Calculations on BaCu$_2$O$_4$ (space group Fmmm) with HSE06 yield a computed min. direct gap of 3.07 eV, a density ρ of 4.94 g/cm³ and an energy relative to competing phases of 6 meV atom⁻¹.
Calculations on BiCuSe$_2$ (space group Fd$\bar{3}$m) with r2SCAN+rVV10 yield a formation enthalpy of -0.2 eV per atom. In experiments on BiCuSe2 (phase not stated), the formation enthalpy is -105.9 kJ/mol (298 K, EMF).
With r2SCAN, we obtain for CdGaAsSe (space group P3m1) a density ρ of 5.47 g/cm³, an energy relative to competing phases of 50 meV atom⁻¹ and a cohesive energy per atom of 2.89 eV per atom.
With r2SCAN, we obtain for LiZnInAsP (space group Pmm2) a modulus of rigidity (G) of 40 GPa and an elastic modulus of 99 GPa.
Calculations on SnGe$_2$O$_6$ (space group P$\bar{3}$1m) with HSE06 yield a computed energy band gap of 3.5 eV.
With r2SCAN, we obtain for TiSn9O20 (space group C2/m) a volume per atom of 12 Å3/atom.
With Boltzmann equation in r2SCAN+U, we obtain for CuHg$_3$O$_4$ (space group P2$_1$/c) a wave-like tunneling fraction of the lattice thermal conductivity at 300 K from the Boltzmann transport equation with r2SCAN+U of 9.00 % and a mean relative phonon linewidth at 300 K (BTE, r2SCAN+U) of 2.30 %.
With r2SCAN, we obtain for Mg3Bi2 (space group P42/nmc) a density ρ of 5.21 g/cm³, an energy relative to competing phases of 7 meV atom⁻¹ and a cohesive energy per atom of 2.26 eV per atom. As measured, Mg3Bi2 (P-3m1) has a density of 5.945 g/cm³ (298 K).
Calculations on Hf2SiSe (space group P63/mmc) with PBEsol yield a B$_0$ of 124 GPa.
With r2SCAN, we obtain for Sr$_2$LaAlGe$_2$O$_9$ (space group Cmcm) a modulus of rigidity (G) of 45 GPa and an elastic modulus of 115 GPa.
Calculations on Lu2I5Cl (space group F222) with r2SCAN yield an electronic dielectric permittivity ε$_{el}$ (r2SCAN meta-GGA) of 2.87.
With HSE06, we obtain for MoSe2 (space group P63mc) (carriers: electrons) a HSE06 minimum same-k energy spacing from the lowest conduction band to the next near the conduction band minimum (up to 5 eV) of 0.02 eV.
With r2SCAN, we obtain for CaTiV2O8 (space group P21/m) a volume per atom of 13 Å3/atom.
Calculations on MgCdZn$_2$P$_4$ (space group P2$_1$) with r2SCAN yield a modulus of rigidity (G) of 40 GPa and an elastic modulus of 100 GPa.
With r2SCAN+rVV10, we obtain for the (0001) surface of Ni3GaTe2 (space group P63/mmc) (no spin) a work function of 4.4 eV.
With strained cells' levels (r2SCAN, without spin-orbit coupling), we obtain for MgGe$_3$Te$_4$ (space group Cm) (temperature: 600, bands: hse06, carriers: holes, doping: 19) a hole deformation potential of 3.8 eV.
With r2SCAN, we obtain for Be$_7$SiN$_6$ (space group P4$_2$/nnm) a B$_0$ of 220 GPa.
Calculations on Cu$_2$In$_2$TiS$_4$ (space group P4$_2$/mcm) with r2SCAN+rVV10 yield a density ρ of 4.60 g/cm³, an energy relative to competing phases of 127 meV atom⁻¹ and a cohesive energy per atom of 4.14 eV per atom.
Calculations on BaPdAs$_2$O$_7$ (space group C2/m) with r2SCAN+rVV10 yield a modulus of rigidity (G) of 17 GPa and an elastic modulus of 44 GPa.
With r2SCANh, we obtain for NaNbO3 (space group P-31c) a computed min. direct gap of 5.14 eV, a computed E$_{gap}$ with SO coupling of 5.07 eV, a density ρ of 4.20 g/cm³ and an energy relative to competing phases of 45 meV atom⁻¹. In experiments on NaNbO3 (Pbcm), the smallest direct gap is 4.45 eV (295 K, spectroscopic ellipsometry) and the density is 4.57 g/cm³ (theoretical (X-ray) density). In experiments on NaNbO3 (perovskite, Pbcm), the band gap is 3.3 eV.
With Boltzmann equation in r2SCAN+U, we obtain for CaV$_2$O$_5$ (space group Pmmn) (temperature: 300) a mode-averaged phonon linewidth normalized by frequency at 300 K in r2SCAN with a Hubbard U correction of 1.6 % and a wave-like tunneling fraction of the lattice thermal conductivity at 300 K from the Boltzmann transport equation with r2SCAN+U of 4.74 %.
Calculations on Al2WO6 (space group P-31m) with r2SCAN yield a net spin moment of 0.0 Bohr magnetons per atom.
With HSE06, we obtain for Tl$_2$GeTe$_5$ (space group I4/mcm) a computed min. direct gap of 0.15 eV. Experiment gives Tl2GeTe5 (P4/mbm) a band gap of 0.17 eV (Seebeck curve shape).
With the Boltzmann equation for a metal (r2SCAN, scaled by Ziman's formula, with PBEsol's spin-orbit correction), we obtain for TaMo$_2$ (space group I4/mmm) (spin-orbit: if heavy) a r2SCAN Ziman electron-phonon resistivity at 77 K, SOC-corrected where applicable of 0.53 uOhm cm.